Calculated properties

the Au-Ag-Pd-In compound Au₂Ag₃Pd₃In₂ (Pm) (Pm-type order, 58% pairs of dissimilar atoms) was studied in PBEsol, where its energy of formation equals -0.08 eV per atom.
Within PBEsol, niobium phosphide (NbP) (I4₁md) (+1% (001) biaxial strain) is found to have a volume of 15.7 Å³ per atom.
Within r²SCAN, indium silver telluride (InAgTe₂) (P-42₁m) (fixed YAgTe₂ cell) is found to have a mean distance to the nearest neighbour of 2.876 Å and a mean distance from the In site to its 6 nearest neighbours of 3.072 Å.
HfSn₂GeO₈ (Cm) was studied in SevenNet-0 (machine-learned potential), where its energy of formation equals -2.07 eV per atom.
Within PBEsol+U, copper scandium aluminum oxide (Cu₂ScAlO₄) (P-3m1) is found to have a mean electron mass of 0.55 electron masses.
the Al-Ir compound Al₃Ir (P6₃/mmc) was studied in PBE, where its computed band gap equals 0.00 eV.
Within PBE, iron copper boride (FeCuB) (Fdd2) is found to have a computed gap between filled and empty bands at the mesh's k-points, which can be wider than the band gap (0 if under 0.1 eV) of 0.00 eV.
Within optB88-vdW, rutile ruthenium dioxide (+1% [001] uniaxial strain) (remark: without LO-TO splitting) is found to have a top optical phonon of 699 cm⁻¹. As measured, unstrained RuO2 (rutile, P42/mnm) has a highest zone-centre phonon of 716 cm⁻¹ (single crystal, B2g, highest of Raman-active modes only, Raman scattering).
ordered Sn₀.₁₂₅Ge₀.₁₂₅Si₀.₇₅ (Cm) (-0.8% (010) biaxial strain) was studied in PBE, where its energy relative to the unstrained cell equals 1.616 meV/atom and its mean in-plane stress, positive in tension equals -1.399 GPa.
ThCr2Si2-type LaPd₂As₂ (+1% (001) biaxial strain) was studied in PBE, where its lowest optical phonon at the zone centre (negative if imaginary) equals 23.92 cm⁻¹.
Within rev-vdW-DF2, AlPSe4 (I222) is found to have a computed smallest direct gap of 1.229 eV.
Within revPBE, cubic bismuth ferrite is found to have a volume of 12.0 Å³ per atom. As measured, BiFeO3 (R3c) has a volume of 12.36 Å³/atom (296 K, diffraction).